Calculated properties

Compound, Space group, System, lab value, Functional, Remark, Result
BiCuSeO, P4/nmm, at 6 GPa, -, TASK, -, theoretical minimum direct band gap 1.481 eV
Rh3Au, "Pm-3m, no. 221", -, -, DFT-r2SCAN, doubtful: two programs disagree under PBEsol, magnetic moment per atom 0.6 μB/atom
CaRu2C2, "Fddd, no. 70", -, -, r²SCAN+SOC, -, heat of formation -0.2 eV atom⁻¹
RuSn2, "I4/mcm, no. 140", -0.8% biaxial strain in the (100) plane, -, DFT-r2SCAN, without LO-TO splitting, maximum zone-center phonon frequency (no LO-TO splitting) 236 cm⁻¹
In2AlPAs2, "Cm, no. 8", -, -, PET-OMAD-S (machine-learned potential), -, G_Hill 29.25 GPa; Hill Young's modulus EH 75.77 GPa; ν_VRH 0.295; empirically estimated Vickers hardness 4.416 GPa; polycrystalline longitudinal sound velocity 4.592 km/s; transverse wave speed cT in a polycrystalline solid 2.475 km/s
CoAu3, "P4/mmm, no. 123", -, -, HSE12s, not the ground state, DOS within ~0.2 eV of EF 0.259 states/eV per atom; DOS spin polarization near EF -11.67 %; largest on-site spin moment 2.641 μB
hexagonal GaS, -, +2.25% uniaxial strain along [0001], "unstrained GaS (beta polytype, hexagonal, P63/mmc): band gap = 2.59 eV (77 K)", HSE06+D3(BJ), -, theoretical energy gap 2.6 eV
Sn3NO4F3, "R3, no. 146", at 10 GPa, -, DFT-PBEsol, doubtful: two programs disagree under PBEsol, theoretical minimum direct band gap 1.047 eV
CaMg3Sb2N6, "P1, no. 1", -, -, DFT-r2SCAN, doubtful, directional harmonic mean hole mass ⟨1/mh*⟩⁻¹ 3.381 m_0
ordered Cs0.5Li0.5CuBr2, "I222, no. 23", -0.5% uniaxial strain along [100], -, MACE-MPA-0+D3(BJ) (machine-learned potential), -, cell volume per atom 31 Å³/atom
GeSi6C, P3m1, -, -, DFT-HSE06, -, heat of formation 0.3 eV atom⁻¹
YLa, P-3m1, -, -, DFT-PBEsol, without LO-TO splitting, maximum zone-center phonon frequency (no LO-TO splitting) 127 cm⁻¹